Simulation summary

GaSi3P in No. 31 was studied in DFT-r2SCAN, where its density-of-states mass of the electrons equals 1.05 mₑ, its electron mass in the lightest direction equals 0.29 mₑ, its electron mass in the heaviest direction equals 0.58 mₑ, its electrons' distance to the next band at their edge equals 0.04 eV, its density-of-states mass of the holes equals 1.13 mₑ and its hole mass in the lightest direction equals 0.39 mₑ.

Within DFT-r2SCAN, CaMnZnAs2 in No. 156 is found to have a density-of-states mass of the electrons of 2.01 mₑ, an electron mass in the lightest direction of 0.53 mₑ, an electron mass in the heaviest direction of 4.38 mₑ, an electrons' distance to the next band at their edge of 0.21 eV, a density-of-states mass of the holes of 0.55 mₑ and a hole mass in the lightest direction of 0.28 mₑ.

CuMg2I5 in No. 63 was studied in r2SCAN+rVV10, where its density-of-states mass of the electrons equals 1.24 mₑ, its electron mass in the lightest direction equals 0.52 mₑ, its electron mass in the heaviest direction equals 0.76 mₑ, its electrons' distance to the next band at their edge equals 0.35 eV, its density-of-states mass of the holes equals 5.02 mₑ and its hole mass in the lightest direction equals 0.55 mₑ.

Within DFT-r2SCAN, SnSe in No. 12 is found to have a density-of-states mass of the electrons of 0.43 mₑ, an electron mass in the lightest direction of 0.09 mₑ, an electron mass in the heaviest direction of 1.32 mₑ, an electrons' distance to the next band at their edge of 2.15 eV, a density-of-states mass of the holes of 0.51 mₑ and a hole mass in the lightest direction of 0.22 mₑ. When SnSe (Pnma) is measured, the hole mass is 0.35 m_e (photoemission).

NbSeS3 in No. 2 was studied in r2SCAN+rVV10, where its density-of-states mass of the electrons equals 1.30 mₑ, its electron mass in the lightest direction equals 0.30 mₑ, its electron mass in the heaviest direction equals 5.05 mₑ, its electrons' distance to the next band at their edge equals 0.56 eV, its density-of-states mass of the holes equals 2.06 mₑ and its hole mass in the lightest direction equals 0.53 mₑ.

InBr in P4/nmm was studied in DFT-r2SCAN, where its density-of-states mass of the electrons equals 0.63 mₑ, its electron mass in the lightest direction equals 0.21 mₑ, its electron mass in the heaviest direction equals 0.30 mₑ, its electrons' distance to the next band at their edge equals 0.11 eV, its density-of-states mass of the holes equals 0.56 mₑ and its hole mass in the lightest direction equals 0.27 mₑ.

Within r2SCAN+rVV10, Rb2Hg3Se4 in No. 2 is found to have a density-of-states mass of the electrons of 0.22 mₑ, an electron mass in the lightest direction of 0.18 mₑ, an electron mass in the heaviest direction of 0.31 mₑ, an electrons' distance to the next band at their edge of 0.54 eV, a density-of-states mass of the holes of 2.54 mₑ and a hole mass in the lightest direction of 0.45 mₑ.

ThTi2O6 in C2/m was studied in r2SCAN+rVV10, where its density-of-states mass of the electrons equals 3.59 mₑ, its electron mass in the lightest direction equals 1.33 mₑ, its electron mass in the heaviest direction equals 31.57 mₑ, its electrons' distance to the next band at their edge equals 0.40 eV, its density-of-states mass of the holes equals 4.18 mₑ and its hole mass in the lightest direction equals 1.02 mₑ.

Within r2SCAN+rVV10, ZrNI in No. 166 is found to have a density-of-states mass of the electrons of 2.77 mₑ, an electron mass in the lightest direction of 0.57 mₑ, an electrons' distance to the next band at their edge of 1.28 eV, a density-of-states mass of the holes of 1.57 mₑ, a hole mass in the lightest direction of 0.52 mₑ and a hole mass in the heaviest direction of 3.11 mₑ.

Ra2Pb(BO3)2 in C2/m was studied in DFT-r2SCAN, where its density-of-states mass of the electrons equals 1.49 mₑ, its electron mass in the lightest direction equals 0.64 mₑ, its electron mass in the heaviest direction equals 1.71 mₑ, its electrons' distance to the next band at their edge equals 1.04 eV, its density-of-states mass of the holes equals 3.02 mₑ and its hole mass in the lightest direction equals 0.63 mₑ.

Ag3IrNb2S6 in No. 166 was studied in r2SCAN+rVV10, where its density-of-states mass of the electrons equals 4.22 mₑ, its electron mass in the lightest direction equals 0.37 mₑ, its electron mass in the heaviest direction equals 0.65 mₑ, its electrons' distance to the next band at their edge equals 0.77 eV, its density-of-states mass of the holes equals 2.12 mₑ and its hole mass in the lightest direction equals 0.43 mₑ.

orthorhombic InS was studied in DFT-r2SCAN, where its density-of-states mass of the electrons equals 0.48 mₑ, its electron mass in the lightest direction equals 0.16 mₑ, its electron mass in the heaviest direction equals 0.44 mₑ, its electrons' distance to the next band at their edge equals 1.02 eV, its density-of-states mass of the holes equals 0.67 mₑ and its hole mass in the lightest direction equals 0.29 mₑ. When it is measured, the electron mass is 0.4 m_e (orthorhombic).